Task: estimate the PBE result for ScAlO₃ (scandium aluminate) (Cm) (on the lattice of InAlO3).
Answer: computed energy gap 4.28 eV

Task: estimate the HSE06@PBE result for cubic perovskite barium zirconate (+1.6% biaxial strain in the (110) plane, other dimensions held).
Answer: computed energy gap 4.81 eV
Experiment gives unstrained BaZrO3 (cubic perovskite, Pm-3m) a band gap of 5.3 eV.

Q: What does HSE06 give for a sheet of HfZrBi2Br2?
A: The computed energy gap is 0.00 eV.

Q: What does SCAN give for 3R-tungsten disulfide (+2% biaxial strain in the (10-10) plane)?
A: The computed energy gap is 1.15 eV.
As measured, unstrained WS2 (3R, R3m) has an optical gap of 2.07 eV.

Task: estimate the r2SCAN result for Hf₆CN₃ (Pm) (+1.5% biaxial strain in the (100) plane, other dimensions held).
Answer: computed energy gap 0.00 eV

Q: What does HSE06@PBE give for InGaS2 (P-3m1) (on the lattice of InGaSe2)?
A: The computed energy gap is 1.20 eV.

Q: What does HSE03 give for InAlP₂ (R3m) (-2% biaxial strain in the (0001) plane)?
A: The computed energy gap is 1.51 eV.
Experimentally, In0.5Al0.5P (zincblende random alloy, F-43m) has a smallest direct gap of 2.6 eV (film, low-temperature optical absorption).

Q: What does PBE give for Hf₃TiCN₃ (P4mm) (+2% biaxial strain in the (110) plane)?
A: The computed energy gap is 0.00 eV.